At the DFT-PBEsol level, GaBPSb in P3m1 (+1% isotropic strain within the (0001) plane) (remark: without LO-TO splitting) shows a top zone-centre optical mode of 662 cm^-1.
At the DFT-PBE level, hcp thallium metal (remark: without LO-TO splitting) shows a top zone-centre optical mode of 82 cm^-1.
At the SevenNet-0 (machine-learned potential) level, the Ti-Ir-Al compound TiIrAl2 in I-4m2 (remark: without LO-TO splitting) shows a top zone-centre optical mode of 293 cm^-1.
According to DFT-PBEsol, TiNiSn (titanium nickel tin) in F-43m (at the lattice parameters of HfNiSn) (remark: without LO-TO splitting) has a top zone-centre optical mode of 216 cm^-1. Experimentally, unstrained TiNiSn (F-43m) has a highest zone-centre phonon of 255 cm⁻¹ (Raman spectroscopy).